Benchmark for KY2Ti2O5S2 (P4/mmm)

Volume. Calculations give 17.01 Å³/atom with r²SCAN. In the lab it is 17.11 Å³/atom (diffraction).